Task: estimate the r2SCAN result for NiIr3 in P4/mmm (remark: without LO-TO splitting).
Answer: highest-frequency Γ mode without LO–TO splitting 252 1/cm

Task: estimate the SCAN result for GaP (+2.4% (001) biaxial strain, out-of-plane dimension fixed) (remark: doubtful).
Answer: electron band mass 0.10 m0
Measurements on unstrained GaP (zincblende, F-43m) find an electron mass of 0.35 m_e (X minimum).

Q: What does HSE06@PBE give for ZnSiN2 in P3m1 (at 3 GPa)?
A: The calculated bandgap is 2.33 eV.

Task: estimate the MEAM (force field) result for B2 PdCu in Pm-3m (+3% biaxial strain in the (110) plane, other dimensions held).
Answer: energy difference ΔE with respect to the unstrained lattice 24.09 meV per atom and average of the two in-plane principal stresses (tension taken as positive) 9.268 GPa

Task: estimate the PBE result for α-CaF2 (under biaxial strain of -2% in the (001) plane).
Answer: electron band mass 0.55 m0

Task: estimate the PET-OMAD-S (machine-learned potential) result for Ag (under an applied pressure of 3 GPa).
Answer: shear modulus (VRH average) 45.19 GPa, E_VRH 121.8 GPa, C11 170.6 GPa, C12 115.5 GPa, C44 62.95 GPa and Voigt-Reuss-Hill Poisson ratio ν_VRH 0.348
When Ag (Fm-3m) is measured, the shear modulus is 30.3 GPa (293 K, isotropic aggregate) and the Young's modulus is 82.7 GPa (293 K, isotropic aggregate). When Ag (Fm-3m) at ambient pressure is measured, the C11 is 124 GPa (single crystal, 300 K) and the C12 is 91.8 GPa. When Ag (fcc, Fm-3m) at ambient pressure is measured, the C44 is 45.5 GPa (single crystal) and the Poisson's ratio is 0.38.

Q: What does PET-MAD-S 1.6 (machine-learned potential) give for vacancy-ordered double perovskite Cs2PtI6?
A: The bulk modulus K is 9 GPa.

Q: What does PET-OMat-S (machine-learned potential) give for tetragonal ordered AlAs0.5P0.5 in P-4m2?
A: The lattice thermal conductivity (κxx + κyy + κzz)/3 at 300 K is 53.49 W m⁻¹ K⁻¹, the lattice thermal conductivity perpendicular to the c axis at 300 K is 57.65 W m⁻¹ K⁻¹, the κL along the c axis at 300 K is 45.16 W m⁻¹ K⁻¹ and the directionally averaged lattice thermal conductivity at 300 K without isotope scattering is 53.49 W m⁻¹ K⁻¹.